Calculated properties

formula  symmetry  observed  functional  result
Nb12O29  C2/m  -  r²SCAN  mean Nb Bader volume 9.7 Å³; mean O Bader volume 15.3 Å³
Li2MgUTe4  P2/m  -  r2SCAN+rVV10  magnitude of ms(U) with SOC 2.05 Bohr magnetons
CuMnP2Se6  C2  -  r2SCAN+rVV10  formation enthalpy -0.32 eV per atom
BaCuF6Pd  C2  -  r²SCAN  energy offset ΔE to the next same-spin valence band 0.34 eV; energy separation between the spin-up and spin-down valence-band maxima 0.55 eV
AlNaO4Si  P213  -  r²SCAN  mean Na Bader volume 9.5 Å³; mean Al Bader volume 3.5 Å³; mean Si Bader volume 2.7 Å³; mean O Bader volume 19.5 Å³
bismuth telluride (Bi2Te3)  Pnma  Bi2Te3 (R-3m): refractive index 9.2, electronic permittivity 50 (single crystal, along c, infrared optics)  r2SCAN+rVV10 shifted to the HSE06 gap  n(0) 4.64; optical permittivity ε_opt 21.5; refractive index at 589 nm 5.80; Δn (long-wavelength limit) 0.848; birefringence at a wavelength of 589 nm 0.516; direct absorption edge (α = 1 μm⁻¹) 1.08 eV
cadmium diarsenide (CdAs2)  P41212  CdAs2 (I4122): hole mass 0.346 m_e (in the basal plane, cyclotron resonance), hole mass 0.094 m_e (along c, cyclotron resonance)  r2SCAN+rVV10  mh* (ab plane) 1.1 m₀; mh* (∥ c) 0.50 m₀
molybdenum ditelluride (MoTe2)  C2/m  -  r2SCAN+rVV10  L* value 71; color coordinate a* -1; color parameter b* -2; C*ab 2
CoZn5Zr6  Immm  -  r²SCAN  Zr–Co nearest-neighbor distance 2.82 Å; Zr–Zn nearest-neighbor distance 2.85 Å
BaF7MgW  P21/c  -  r2SCAN+U  electron band mass 0.55 m₀
Fr2H6LiMn  P-3m1  -  HSE06  calculated Eg (direct) 2.76 eV; calculated band gap with SOC 2.75 eV
InNi2Sn2  Pmmn  -  r²SCAN  hyperbolic spectral bandwidth Δ(ħω) 0.00 eV; average interband ε₂ between 800 and 2500 nm 41
Ge3NbTa4  I4/mcm  -  r²SCAN  5d orbital population per Ta atom (occupied states) 4.1; Ta 5d-band center vs. EF (occupied states) -2.48 eV; 4d orbital population per Nb atom (occupied states) 4.3; Nb 4d-band center vs. EF (occupied states) -2.48 eV; 4s orbital population per Ge atom (occupied states) 1.2; Ge 4s-band center vs. EF (occupied states) -9.82 eV
Zr3NiN  Cmcm  -  r²SCAN  bulk modulus B0 164 GPa
Ag8AlSn2  P-1  -  r²SCAN  modulus of elasticity in shear 21.1 GPa; E 58.8 GPa; Poisson's ratio 0.39; mass density 9.31 g/cc; hydrostatic bulk modulus 89.8 GPa; elastic anisotropy index Aᵁ 1.5
Cs2SrPa2O7  I4/mmm  -  r2SCAN shifted to the HSE06 gap+SOC  real part of the refractive index at 589 nm with the electric field perpendicular to c 1.88; refractive index at 589 nm for light polarized along c 1.94